First-principles data

1. CaCuVO<sub>4</sub> (Cmcm, no. 63): r2SCAN formation energy from the elements -2.44 eV atom⁻¹
2. Ir<sub>16</sub>Ga<sub>48</sub>Cl (Fmmm, no. 69), spin polarisation off: r2SCAN crystallographic density D<sub>x</sub> 9.45 g/cm3, cohesive energy of the solid 4.24 eV atom⁻¹, density of states at the Fermi energy 0.127 per eV per atom
3. KBO2 (R-3c): r2SCAN crystallographic density D<sub>x</sub> 2.40 g/cm3, E<sub>hull</sub> (compound itself excluded from the hull) -49 meV/atom, cohesive energy of the solid 5.65 eV atom⁻¹ [observed: density 2.3 g/cm³ (298 K)]
4. Y2B4C (Pbam), (021) surface: the study of adsorption in HSE06+D4 (starting from r2SCAN's structures) HSE06+D4 adsorption energy of oxygen -2.761 eV
5. La3ThN4 (Pm-3m): r2SCAN shear modulus of elasticity 78 GPa, elastic modulus 198 GPa
6. Hf<sub>2</sub>ON<sub>2</sub> (P1, no. 1), sulfur in an interstitial position (S<sub>i</sub>): the study of a defect (r2SCAN, against HSE06's band edges) defect formation energy at mid-gap under the most favorable growth conditions 5.12 eV, energy to form the interstitial from its elemental reservoir at a mid-gap Fermi level 3.22 eV
7. M'-LuTaO4 (P2/c): HSE06 calculated direct gap E<sub>g</sub>^dir 6.10 eV, calculated band gap with SOC 5.72 eV
8. ordered LiGaTe<sub>0.5</sub>Se<sub>1.5</sub> (C2, no. 5), (210) surface: r2SCAN surface formation energy 0.45 J/m^2
9. Eu<sub>4</sub>H<sub>9</sub> (I4/mmm, no. 139): r2SCAN formation energy from the elements -0.64 eV atom⁻¹
10. rubidium platinocyanide (Imma, no. 74): r2SCAN crystallographic density D<sub>x</sub> 3.36 g/cm3, E<sub>hull</sub> (compound itself excluded from the hull) -7 meV/atom, cohesive energy of the solid 5.43 eV atom⁻¹
11. Cd<sub>8</sub>Si<sub>8</sub>Sb<sub>15</sub>O (C2, no. 5): HSEsol (remark: the magnetic order is undecided) magnetic moment per atom 0.02 μB per atom
12. Mg<sub>3</sub>Sn<sub>2</sub>O<sub>7</sub> (Cmc2<sub>1</sub>, no. 36): r2SCAN magnetic moment per atom 0.00 μB per atom
13. YPt<sub>2</sub>B (P6<sub>2</sub>22, no. 180): r2SCAN crystallographic density D<sub>x</sub> 12.49 g/cm3, E<sub>hull</sub> (compound itself excluded from the hull) -83 meV/atom, cohesive energy of the solid 6.52 eV atom⁻¹, density of states at the Fermi energy 0.20 per eV per atom
14. Pd<sub>4</sub>Se (P-42<sub>1</sub>c, no. 114): r2SCAN adsorption energy E<sub>ads</sub> of H at the r2SCAN level -0.60 eV, ΔE_CO* (r2SCAN) -2.02 eV, ΔE(H*) − ΔE(CO*) computed with r2SCAN 1.42 eV
15. TiTa<sub>2</sub> (P4<sub>2</sub>/mnm, no. 136): r2SCAN elongation of the crystal's equilibrium form 1, equilibrium crystal shape (ECS) flatness 1.02, area fraction of the dominant facet family in the Wulff shape 20.7 %, mean surface energy of the equilibrium morphology 2.42 J/m^2, E<sub>f</sub> of a 5 nm nanoparticle 0.372 eV atom⁻¹, equilibrium crystal shape (ECS) sphericity Ψ 0.98
16. LiTlCdSe<sub>3</sub> (Cm, no. 8): G0W0 with spin-orbit coupling calculated band gap 1.59 eV
17. BeGeAsP (I2<sub>1</sub>2<sub>1</sub>2<sub>1</sub>, no. 24): HSE06 formation energy from the elements -0.29 eV atom⁻¹
18. Sc<sub>16</sub>HfCo<sub>24</sub>Ir<sub>7</sub> (C2/m, no. 12), (20-1) surface: r2SCAN surface formation energy 1.90 J/m^2
19. LaCuIn<sub>4</sub> (Cmcm, no. 63): r2SCAN formation energy from the elements -0.42 eV atom⁻¹
20. Nb<sub>2</sub>Si (I4/mcm, no. 140), (112) surface: r2SCAN E<sub>vac</sub> − E<sub>F</sub> 3.92 eV
21. KFeC<sub>6</sub>O<sub>6</sub>N<sub>3</sub>·4H<sub>2</sub>O (P2/c, no. 13): r2SCAN+rVV10 volume per atom 10.1 Å³/atom [observed: volume 10.66 Å³/atom (110 K, diffraction)]
22. LiPd<sub>2</sub>Tl (I4/mmm, no. 139), (100) surface: r2SCAN E<sub>vac</sub> − E<sub>F</sub> 3.78 eV
23. CuHgInTe3 (Cm): HSE06 hole Fermi surface complexity factor (HSE06) 0.9, smallest eigenvalue of the HSE06 hole effective mass tensor 0.23 mₑ, m<sub>h</sub>* in the heaviest direction (HSE06) 0.80 mₑ, HSE06 minimum direct VB1–VB2 splitting near the VBM 0.02 eV, assured HSE06 complexity factor for holes 0.9, assured valence-band density of states effective mass at the HSE06 level 0.36 mₑ
24. tristrontium aluminate (R32, no. 155), (0001) surface: r2SCAN (remark: perhaps lowered by a distortion) surface formation energy 1.19 J/m^2